Computed values

Calculations on I substituting for Te in MgZn3S3Te (space group P3m1) (1 in 4) with DFT-PBEsol yield a cell parameter a of 3.992 Å, a cell parameter along the c axis of 13.02 Å, an average distance from the impurity site to the 4 nearest atoms of 2.775 Å and a relative variation of the volume per atom of 1.525 %.

With DFT-PBEsol, we obtain for hexagonal close-packed Na (remark: doubtful) a cell parameter a of 3.658 Å, a cell parameter along the c axis of 6.129 Å, a mean nearest-neighbour distance of 3.658 Å and a minimum atomic pair distance r_min of 3.658 Å. When it is measured, a = 3.767, c = 6.154 Å (hcp A3, below 51 K).

With DFT-r2SCAN, we obtain for Sr2CaMoO6 (space group #225) a cell parameter a of 8.265 Å, a crystal density of 4.791 g cm⁻³, a mean nearest-neighbour distance of 2.144 Å and an average nearest-neighbor distance around Sr (CN = 12) of 2.926 Å.

Calculations on GaAlNP (space group #156) with DFT-PBEsol yield a cell parameter a of 3.499 Å, a cell parameter along the c axis of 5.815 Å, a crystal density of 3.817 g cm⁻³, a mean nearest-neighbour distance of 2.034 Å and a minimum atomic pair distance r_min of 1.888 Å.

With DFT-PBE, we obtain for Zn2SSe (space group P3m1) a cell parameter a of 3.942 Å, a cell parameter along the c axis of 6.475 Å, a crystal density of 4.608 g cm⁻³, a mean nearest-neighbour distance of 2.388 Å and a minimum atomic pair distance r_min of 2.356 Å.

With DFT-PBE, we obtain for TiCoPt2Al2 (space group Amm2) a cell parameter a of 3.960 Å, a lattice constant b of 3.884 Å and a cell parameter along the c axis of 11.15 Å.

Calculations on a S substitutional on Se in Cu2TlSe2 (space group #139) (10% S) with DFT-r2SCAN yield a cell parameter a of 3.845 Å, a cell parameter along the c axis of 14.26 Å, an average distance from the impurity site to the 4 nearest atoms of 2.322 Å and a relative variation of the volume per atom of -0.939 %.

Calculations on an O substitutional on N (site 4 of 4) in α-Si3N4 (1 in 16) with DFT-PBEsol yield a cell parameter a of 7.801 Å, a cell parameter along the c axis of 5.636 Å, an average distance from the impurity site to the 3 nearest atoms of 1.804 Å and a relative variation of the volume per atom of 0.713 %.

Calculations on cubic SrTiO3 (space group Pm-3m) with DFT-r2SCAN yield a cell parameter a of 3.913 Å. Experimentally, it has a = 3.91 Å (single crystal, 298 K, (110)-oriented substrate, X-ray diffraction).

With DFT-PBEsol, we obtain for Bi substituting for Ti (site 1 of 3) in HfTi3O8 (space group Cm) (1 in 9) a cell parameter a of 10.72 Å, a lattice constant b of 3.881 Å, a cell parameter along the c axis of 7.704 Å, an average distance from the impurity site to the 6 nearest atoms of 2.177 Å and a relative variation of the volume per atom of 3.964 %.

With DFT-PBEsol, we obtain for a Ga substitutional on Al (site 1 of 4) in Nb3Al5 (space group #47) (1 in 20) a cell parameter a of 3.825 Å, a lattice constant b of 4.041 Å, a cell parameter along the c axis of 8.290 Å, an average distance from the impurity site to the 12 nearest atoms of 2.859 Å and a relative variation of the volume per atom of -0.141 %.

Calculations on ordered ZrMo0.5W0.5O5 (space group #8) with DFT-PBEsol yield a cell parameter a of 7.814 Å, a lattice constant b of 7.542 Å, a cell parameter along the c axis of 7.126 Å and a conventional-cell β of 115.1 deg.

Calculations on a Li substitutional on Zn (site 2 of 5) in HgZn5SeTe5 (space group #156) (1 in 15) with DFT-PBEsol yield a cell parameter a of 4.269 Å, a cell parameter along the c axis of 21.26 Å, an average distance from the impurity site to the 4 nearest atoms of 2.675 Å and a relative variation of the volume per atom of -0.122 %.

Calculations on Ge2SbBiSe5 (space group #156) with rev-vdW-DF2 yield a cell parameter a of 4.055 Å, a cell parameter along the c axis of 16.18 Å, a crystal density of 6.278 g cm⁻³, a mean nearest-neighbour distance of 2.828 Å and an average interlayer distance d of 16.18 Å.

With DFT-PBEsol, we obtain for a Sb substitutional on Ti (site 1 of 2) in ordered Ba0.5Sr0.5TiO3 (space group #160) (1 in 6) a cell parameter a of 5.607 Å, a cell parameter along the c axis of 13.76 Å, an average distance from the impurity site to the 6 nearest atoms of 1.989 Å and a relative variation of the volume per atom of 1.180 %.

With DFT-PBEsol, we obtain for alpha-LiGaO2 a cell parameter a of 2.914 Å, a cell parameter along the c axis of 14.41 Å, a crystal density of 5.108 g cm⁻³, a mean nearest-neighbour distance of 2.036 Å and a minimum atomic pair distance r_min of 2.003 Å. When it is measured, a = 2.911, c = 14.466 Å (powder). When LiGaO2 (orthorhombic, class 2mm, Pna21) is measured, the density is 4.19 g/cm³.

With r²SCAN+D3(BJ), we obtain for P substituting for Se in BiSb3SeTe5 (space group R3m) (1 in 4) a cell parameter a of 4.238 Å, a cell parameter along the c axis of 61.08 Å, an average distance from the impurity site to the 3 nearest atoms of 2.675 Å and a relative variation of the volume per atom of -1.640 %.

With DFT-PBEsol, we obtain for LaScO3 (space group C2/m) a cell parameter a of 13.46 Å, a lattice constant b of 3.863 Å, a cell parameter along the c axis of 6.152 Å, a crystal density of 4.824 g cm⁻³, a mean nearest-neighbour distance of 2.100 Å and a conventional-cell β of 94.07 deg. Experiment gives LaScO3 (perovskite, Pnma) a density of 5.786 g/cm³ (from unit-cell volume).

With DFT-PBEsol, we obtain for ordered Hf0.5Ti0.5N (space group #123) (under +2% of biaxial strain in the (001) plane) a cell parameter a of 3.158 Å and a cell parameter along the c axis of 4.328 Å.

Calculations on Ag3Al4 (space group #139) with DFT-r2SCAN yield a cell parameter a of 2.849 Å and a cell parameter along the c axis of 28.31 Å.

Calculations on a P substitutional on Si in ordered Sn0.25Si0.25Ge0.5 (space group #25) (12.5% P) with DFT-PBEsol yield a cell parameter a of 4.144 Å, a lattice constant b of 4.127 Å, a cell parameter along the c axis of 5.837 Å, an average distance from the impurity site to the 4 nearest atoms of 2.526 Å and a relative variation of the volume per atom of 0.359 %.

Calculations on a Sb substitutional on S in PtSTe (space group #156) (16.7% Sb) with PBE+D3(BJ) yield a cell parameter a of 3.867 Å, a cell parameter along the c axis of 4.827 Å, an average distance from the impurity site to the 3 nearest atoms of 2.652 Å and a relative variation of the volume per atom of 3.648 %.

With DFT-PBE, we obtain for Sc5AlN6 (space group #12) a cell parameter a of 9.945 Å, a lattice constant b of 4.481 Å, a cell parameter along the c axis of 6.293 Å, a crystal density of 4.190 g cm⁻³, a mean nearest-neighbour distance of 2.189 Å and a conventional-cell β of 108.4 deg.

With r²SCAN+D3(BJ), we obtain for In4Ga2TeSe5 (space group #8) a cell parameter a of 16.98 Å, a lattice constant b of 3.980 Å, a cell parameter along the c axis of 12.49 Å, a crystal density of 5.380 g cm⁻³, a mean nearest-neighbour distance of 2.583 Å and a conventional-cell β of 124.9 deg.

With DFT-PBE, we obtain for a Cr substitutional in fcc Co (1 in 27) (remark: doubtful) a cell parameter a of 3.524 Å, an average distance from the impurity site to the 12 nearest atoms of 2.499 Å and a relative variation of the volume per atom of 0.222 %.

Calculations on Ga2Al2PAs3 (space group P1) with DFT-PBE yield a cell parameter a of 4.018 Å, a lattice constant b of 6.955 Å and a cell parameter along the c axis of 6.958 Å.

With DFT-PBE, we obtain for a Pb substitutional on In in InSb-I (1 in 16) a cell parameter a of 6.667 Å, an average distance from the impurity site to the 4 nearest atoms of 2.982 Å and a relative variation of the volume per atom of 1.260 %.

Calculations on a Hf substitutional on La in La2ZnTiO6 (space group #148) (1 in 6) with DFT-PBEsol yield a cell parameter a of 5.577 Å, a cell parameter along the c axis of 13.50 Å, an average distance from the impurity site to the 3 nearest atoms of 2.065 Å and a relative variation of the volume per atom of 0.181 %.

With DFT-PBE, we obtain for NiPdGe2 (space group #31) a cell parameter a of 3.516 Å, a lattice constant b of 5.673 Å, a cell parameter along the c axis of 6.101 Å, a crystal density of 8.468 g cm⁻³, a mean nearest-neighbour distance of 2.438 Å and a minimum atomic pair distance r_min of 2.432 Å.

Calculations on a B substitutional on C (next to 3 Hf and 3 W) in Hf3WAl2C2 (space group #156) (1 in 8) with DFT-PBEsol yield a cell parameter a of 3.177 Å, a cell parameter along the c axis of 14.08 Å, an average distance from the impurity site to the 6 nearest atoms of 2.223 Å and a relative variation of the volume per atom of 0.549 %.

With PBE+D3(BJ), we obtain for MnSnH3 (space group #63) a cell parameter a of 2.975 Å, a lattice constant b of 13.82 Å, a cell parameter along the c axis of 4.374 Å, a crystal density of 6.523 g cm⁻³, a mean nearest-neighbour distance of 1.749 Å and an average interlayer distance d of 6.911 Å.

With DFT-r2SCAN, we obtain for ordered In0.6Ga0.4P0.4As0.6 (space group #160) a cell parameter a of 4.133 Å and a cell parameter along the c axis of 50.87 Å.